Simulation summary

DFT (PBEsol) run on orthorhombic Sc3AlInN5 (Imm2, no. 44) finished: cell volume per atom = 11.0 Å3/atom
DFT (PBEsol) run on Ti2CoAuGe2 (Pmn21), (100) surface, 7.6 Å film (remark: doubtful: the gap is so narrow that the bands may be crossed or inverted) finished: theoretical lowest direct bandgap = 0.051 eV
DFT (PBE) run on (10-10) rhombohedral AuAg surface (R-3m, no. 166), film 5.9 angstroms in thickness finished: nearest-neighbor distance averaged over all atoms = 2.840 angstrom, distance between the top and bottom atomic planes of the slab = 4.931 angstrom, separation of the closest pair of atoms = 2.826 angstrom
DFT (PBEsol) run on tetragonal HfSiSe (hafnium silicon selenide) (P4/nmm, no. 129), (100) facet, film 5.3 angstroms in thickness finished: vacuum work function = 4.72 eV
DFT (PBEsol) run on MoPt2Si3 (Pmc21), Ge substituting for Si (next to 2 Mo, 4 Pt and 2 Si), 1 in 12 finished: mean density of states in a window of roughly ±0.4 eV centred on E_F = 0.221 states/eV per atom
r2SCAN meta-GGA run on (100) tetragonal STO surface, film 5.5 angstroms in thickness finished: ionization potential = 5.71 eV; vs experimental value: SrTiO3 (cubic perovskite, Pm-3m): ionisation energy = 7.5 eV ((001) face, photoelectron spectroscopy)
PET-MAD-S 1.6 (machine-learned potential) run on (100) orthorhombic Cu3Al surface (Pmmn, no. 59), film 4.2 angstroms in thickness finished: surface energy γ = 1.58 J m⁻²
r2SCAN meta-GGA run on FeSi-type OsSi (P213) finished: lattice parameter a = 4.765 angstrom, volumetric mass density = 13.41 g/cm3, nearest-neighbor distance averaged over all atoms = 2.376 angstrom, separation of the closest pair of atoms = 2.376 angstrom; vs experimental value: a = 4.729 Å, density = 13.71 g/cm³ (FeSi type)
AM05 run on CSi3 (P3m1) finished: mean density of states in a window of roughly ±0.4 eV centred on E_F = 0.200 states/eV per atom
SevenNet-l3i5+D3(BJ) (machine-learned potential) run on WMo3S6Te2 (Pm) finished: cell volume per atom = 19.0 Å3/atom
r2SCAN meta-GGA run on (0001) rhombohedral Pt2Bi3Sb surface (R-3, no. 148), film 4.0 angstroms in thickness (remark: doubtful) finished: mean density of states in a window of roughly ±0.2 eV centred on E_F = 0.322 states/eV per atom
RPBE run on BP (boron phosphide), (10-10) film, roughly 8 Å in thickness, outermost B sites occupied by Ga finished: mean density of states in a window of roughly ±0.2 eV centred on E_F = 0.338 states/eV per atom
r2SCAN meta-GGA run on SnSiO4 (C2) finished: formation energy = -2.22 eV/atom
DFT (PBEsol) run on (001) B20 manganese monogermanide surface, film 4.7 angstroms in thickness finished: net magnetization = 1.22 μB/atom
DFT (PBE) run on (001) cubic MoSi surface (P213, no. 198), film 9.8 angstroms in thickness finished: mean density of states in a window of roughly ±0.2 eV centred on E_F = 0.723 states/eV per atom
DFT (PBEsol) run on Hf2Ta3C5 (Immm), neutral Ta-on-Hf antisite, 30-atom cell finished: average nearest-neighbor outward relaxation at the defect site = -0.032 angstrom, max. displacement of host atoms = 0.036 angstrom
DFT (PBEsol) run on BaMgC2O6 (R-3m), (11-20) surface, 10.1 Å film finished: EA = 2.73 eV
r²SCAN+D3(BJ) run on triclinic Sn3SiSSe7 (P1, no. 1) finished: theoretical bandgap energy = 1.98 eV
r²SCAN+D3(BJ) run on monoclinic ordered InSe0.75S0.25 (C2/m, no. 12), sheet, 1-layer slab finished: electron band mass = 0.21 m₀
PBE+D3(BJ) run on hexagonal WVS4 (P-6m2, no. 187), neutral vanadium-on-W antisite defect, calculated in a cell of 24 atoms finished: average nearest-neighbor outward relaxation at the defect site = -0.052 angstrom, max. displacement of host atoms = 0.052 angstrom
DFT (PBEsol) run on cubic K2WCl6 (potassium hexachlorotungstate(IV)) (Fm-3m, no. 225), H_i⁰ center, 36 atoms per supercell, pure elements as reference finished: formation energy E_f = 2.81 eV
DFT-LDA run on (0001) rhombohedral bismuth surface, film 3.8 angstroms in thickness finished: surface energy γ = 0.31 J m⁻²; vs experimental value: Bi (phase not stated): mean surface energy = 0.55 J/m² (523 K)
DFT (PBEsol) run on CdHg2Te3 (Imm2), (010) surface, 13.8 Å film finished: ionization potential = 5.03 eV
MS2 run on hexagonal LaCu2 (P6/mmm, no. 191) finished: theoretical bandgap energy = 0.00 eV